Simulation summary

formula; space group; system; theory; calculated electronic band gap [eV]; measured
MgCd4O5; I4/m; (001) surface, 9.2 Å film; HSE12; 2.0; -
orthorhombic TiRh5; Cmmm; -; BLYP; 0.0; -
tetragonal Ba3Al2O6; I4/mmm; -; hybrid DFT (HSE06); 3.1; -
monoclinic SrV2O6(001) slab; C2/c; 5.6 Å thick film; DFT (r2SCAN); 3.0; -
CrB2; R-3m; (11-20) surface, 8.7 Å film; DFT (r2SCAN); 0.0; bulk CrB2 (P6/mmm): band gap 0 eV (a metal, no gap)
tetragonal BaZn2AlGe(100) slab; I4mm; 11.1 Å thick film; hybrid DFT (HSE06); 0.0; -
tetragonal Pt3Ni5(110) slab; P4/mmm; 3.8 Å thick film; hybrid DFT (HSE06); 0.0; -
orthorhombic TlF; Pmmn; -; hybrid DFT (HSE06); 4.0; -
orthorhombic Mg2Zn3Ga4(110) slab; Fmmm; 8.8 Å thick film; hybrid DFT (HSE06); 0.0; -
monoclinic ordered Sn0.5Ge0.25Si0.25; P2_1/m; -; HSE12s; 0.6; -
monoclinic K2AuI5; C2/m; -; hybrid DFT (HSE06); 1.1; -
LaPd2Sn2; C2/m; -; hybrid DFT (HSE06); 0.0; -